{"formula": "TiSi", "sg": "Cmmm", "xc": "PET-OMat-S (machine-learned potential)", "average volume per atom [Å³ per atom]": 15}
{"formula": "Cs2PdHgI6", "sg": "I4/mmm", "xc": "PET-OMat-S (machine-learned potential)", "average volume per atom [Å³ per atom]": 45}
{"formula": "ZB gallium arsenide", "xc": "GFN1-xTB (tight binding)", "average volume per atom [Å³ per atom]": 24, "lab value": "volume = 22.59 Å³/atom (diffraction)"}
{"formula": "Pd2Pt4Ge3", "sg": "Amm2", "xc": "PBE", "average volume per atom [Å³ per atom]": 16}
{"formula": "scandium diboride", "sg": "Cmmm", "xc": "SevenNet-0 (machine-learned potential)", "average volume per atom [Å³ per atom]": 10, "lab value": "ScB2 (P6/mmm): volume = 10.08 Å³/atom (diffraction)"}
{"formula": "K4HgPAs", "sg": "Cm", "xc": "PBEsol", "average volume per atom [Å³ per atom]": 36}
{"formula": "palladium", "sg": "Fm-3m", "xc": "SevenNet-0 (machine-learned potential)", "average volume per atom [Å³ per atom]": 15, "lab value": "volume = 14.71 Å³/atom (diffraction)"}
{"formula": "SrPbO3", "sg": "Imma", "xc": "PBEsol", "average volume per atom [Å³ per atom]": 15, "lab value": "SrPbO3 (Pnma): volume = 14.54 Å³/atom (diffraction)"}